DFT results

| crystal | space group | system | functional | remark | result | observed |
|---|---|---|---|---|---|---|
| InN2Sc | R-3m | at 4 GPa | PBEsol | - | lowest optical phonon at the zone centre (negative if imaginary) 142.0 cm⁻¹; mean electronic relative permittivity 8.961 | - |
| ilmenite-type cadmium metastannate | - | - | PBEsol+D3 | - | hole mass (harmonic mean over directions) 2.355 m_e | - |
| IMg2P | R3m | on the lattice of Mg2AsI | PBE+D3(BJ) | - | lowest optical phonon at the zone centre (negative if imaginary) 53.78 cm⁻¹ | - |
| C2GeSi3 | Cm | - | PET-MAD-S 1.6 (machine-learned potential) | - | volume 13 Å³/atom | - |
| gamma-CuTi | P4/nmm | - | PBEsol | without LO-TO splitting | highest zone-center phonon frequency 310 cm-1 | - |
| half-Heusler GePtTi | F-43m | -0.8% biaxial strain in the (001) plane | HSE06 | - | calculated band gap 1.6 eV | - |
| Ir2Si2Th | P4/nmm | +3% biaxial strain in the (001) plane, other dimensions held | SevenNet-0 (machine-learned potential) | - | lowest optical phonon at the zone centre (negative if imaginary) 21.94 cm⁻¹ | - |
| SnPBr | P3m1 | - | r2SCAN+D3(BJ) | - | formation energy -0.3 eV/atom | - |
| As7Ga8P | P3m1 | - | PET-MAD-S 1.6+D3(BJ) (machine-learned potential) | without LO-TO splitting | highest zone-center phonon frequency 361 cm-1 | - |
| MgCd2Zn3O6 | Cm | at 15 GPa | PBEsol | - | volume 12 Å³/atom | - |
| Br3Cl3Cs2Pb2 | P-4m2 | - | PBE | doubtful: it includes the strain energy of another functional's geometry | formation energy -1.5 eV/atom | - |
| CdCuW2O8 | P2 | - | LDA | - | mean distance from the Cu site to its 6 nearest neighbours 2.076 Å | - |
| shandite Ni3S2Sn2 | - | +3% biaxial strain in the (11-20) plane | r2SCAN | - | density of states within about 0.2 eV of the Fermi level 0.483 states/eV per atom | - |
| C (carbon) | Ia-3 | - | PBEsol | - | volume 6 Å³/atom | C (Fd-3m): volume = 5.67 Å³/atom (283 K, diffraction) |
| CdLa2O6Si | P4/mmm | on the lattice of La2NiSiO6 | PBEsol | - | calculated band gap 0.0 eV | - |
| Nb2O8TiZr | P-42m | - | PBE | - | formation energy -2.8 eV/atom | - |
| PbPtTh | P-62m | - | r2SCAN | - | density of states within about 0.2 eV of the Fermi level 0.542 states/eV per atom | - |
| Al2GaIn3N6 | Cm | - | revPBE | - | hole mass (harmonic mean over directions) 0.359 m_e | - |
| TiMo3N4 | C2/m | - | PET-OMAD-S (machine-learned potential) | - | volume 10 Å³/atom | - |
| GeSnO4 | Cmmm | on the lattice of GeTiO4 | GW (G0W0@PBEsol) | - | calculated band gap 3.6 eV | - |
| In2GaYN4 | Pm | +2% uniaxial strain along [001] | PBEsol | - | volume 15 Å³/atom | - |
| MnSnSe3 | R3 | - | PBEsol | - | density of states within about 0.2 eV of the Fermi level 0.418 states/eV per atom; spin polarisation near the Fermi level 12.95 %; largest spin moment on one atom 3.890 μB | - |
| NbPSi | P4/nmm | - | PET-OMat-S (machine-learned potential) | without LO-TO splitting | highest zone-center phonon frequency 440 cm-1 | - |
| BiKTe2 | R-3m | - | SevenNet-0 (machine-learned potential) | - | bulk modulus 24 GPa | - |
| S10Sn4Zr | P-3m1 | - | LDA | - | hole mass (harmonic mean over directions) 0.933 m_e | - |
| Ba2O6PbSn | P4/mmm | +1% uniaxial strain along [110] | PBEsol | - | energy relative to the unstrained cell 0.904 meV/atom; uniaxial stress, positive in tension 2.140 GPa | - |
| 3R-tungsten(IV) sulfide | - | - | PBE+rVV10L | - | volume 18 Å³/atom | volume = 17.74 Å³/atom (diffraction) |
| AgSi4 | Fmmm | - | LDA | - | density of states within about 0.4 eV of the Fermi level 0.333 states/eV per atom | - |
| CrSe2 | P-3m1 | +2% uniaxial strain along [11-20] | rVV10 | - | calculated band gap 0.0 eV | CrSe2 (1H (trigonal prismatic) monolayer, P63/mmc): band gap = 0.75 eV (monolayer, film, nanostructure, scanning tunneling spectroscopy) |
| O6ScTaTi | P4_2nm | on the lattice of AlTiTaO6 | PBEsol+U | - | mean electron effective mass 1.68 m_e | - |
| Ge2O6TiZr | Amm2 | - | r2SCAN+rVV10 | doubtful: it includes the strain energy of another functional's geometry | formation energy -2.4 eV/atom | - |
| Al2GaP3 | Imm2 | - | PET-OMAD-S (machine-learned potential) | - | formation energy -0.5 eV/atom | - |